Stillinger-Weber (force field) run on Zn3SSeTe (space group P3m1) finished: shear modulus (Hill average) = 35.59 GPa, Young's modulus (Hill average) = 94.71 GPa, elastic constant C11 = 163.0 GPa, elastic constant C12 = 80.63 GPa, elastic constant C13 = 59.76 GPa, elastic constant C33 = 126.1 GPa
PBEsol run on TaNbO5 (space group P2/m) (remark: doubtful) finished: hole mass (harmonic mean over directions) = 2.098 m_e
PBE+D3(BJ) run on W3VSe6Te2 (space group Pmm2) finished: density = 8.905 g/cm³, mean distance to the nearest neighbour = 2.545 Å, lattice constant a = 3.340 Å, lattice constant b = 12.85 Å, lattice constant c = 5.785 Å, mean distance from the V site to its 6 nearest neighbours = 2.494 Å
PBE run on Si2GeSn (space group Pm), +1.5% biaxial strain in the (010) plane finished: lattice constant a = 7.239 Å, lattice constant b = 4.093 Å, lattice constant c = 7.274 Å, density = 4.039 g/cm³, mean distance to the nearest neighbour = 2.472 Å, shortest distance from Si to its first shell of neighbours = 2.395 Å
PBEsol run on RuCoAl2 (space group P4/mmm) finished: calculated band gap = 0.0 eV
PET-OMAD-S (machine-learned potential) run on GaAlN2 (space group Pm) finished: volume = 9 Å³ per atom
PBEsol run on HfWO5 (space group Amm2) finished: volume = 14 Å³ per atom
PBE run on Mg2ZnO3 (space group P-3m1), uniaxially strained by -0.8% along [1-100] finished: mean electron mass = 0.30 electron masses
HSE06@PBE run on Ba2ZrHfO6 (space group P4/mmm) finished: calculated smallest direct gap = 5.195 eV
PET-MAD-S 1.6 (machine-learned potential) run on B2AlP2As (space group P3m1), uniaxially strained by -1.2% along [0001] finished: lowest optical phonon at the zone centre (negative if imaginary) = 107.7 cm⁻¹
MACE-MPA-0 (machine-learned potential) run on Ti2NiAl3 (space group Pmm2) (remark: without LO-TO splitting) finished: top optical phonon = 348 cm⁻¹
LDA run on monoclinic Li2MnO3, uniaxially strained by +1.6% along [010] finished: longest distance from O to its first shell of neighbours = 2.114 Å, mean transverse strain = -0.311 %
r2SCAN run on PtSb (space group P63/mmc), wurtzite-type initial configuration finished: volume = 25 Å³ per atom
PW91 run on TaAgO3 (space group Pm-3m) finished: density of states within about 0.2 eV of the Fermi level = 1.319 states/eV per atom
r2SCAN run on FeIr3Ni3Ge (space group P4mm) (remark: not the ground state) finished: net moment = 0.6 μB per atom
r2SCAN run on TiMoN (space group C2) finished: volume = 12 Å³ per atom
PBE run on SnGeN2 (space group R3m) finished: static permittivity = 11
r2SCAN run on HfTi3Si4 (space group Pmmm), under 5 GPa finished: lattice constant a = 3.665 Å, lattice constant b = 3.812 Å, lattice constant c = 8.374 Å, density = 6.166 g/cm³, mean distance to the nearest neighbour = 2.644 Å, shortest distance from Hf to its first shell of neighbours = 2.644 Å
LDA run on γ-Ge3N4 finished: energy relative to the P63/m structure = 71.61 meV/atom
PW91 run on CdMn4P4S (space group I4/mmm) finished: density of states within about 0.2 eV of the Fermi level = 0.587 states/eV per atom, spin polarisation near the Fermi level = -38.57 %, largest spin moment on one atom = 3.054 μB
PBE+D3(BJ) run on CuBr2 (space group C2/m) finished: volume = 24 Å³ per atom [experimental value: volume = 25.58 Å³/atom (293 K, diffraction)]
PBE run on fluorite-type PtIn2 finished: energy of formation = -0.5 eV per atom
PBEsol run on Pr2CN2O2 (space group P-3m1), uniaxially strained by -0.75% along [11-20] finished: net moment = 0.6 μB per atom
GFN1-xTB (tight binding) run on InGa3Al2P2As4 (space group P1), P1 chemical order, 43% hetero-pairs finished: energy relative to the P1 order with 50% unlike pairs = 5.017 meV/atom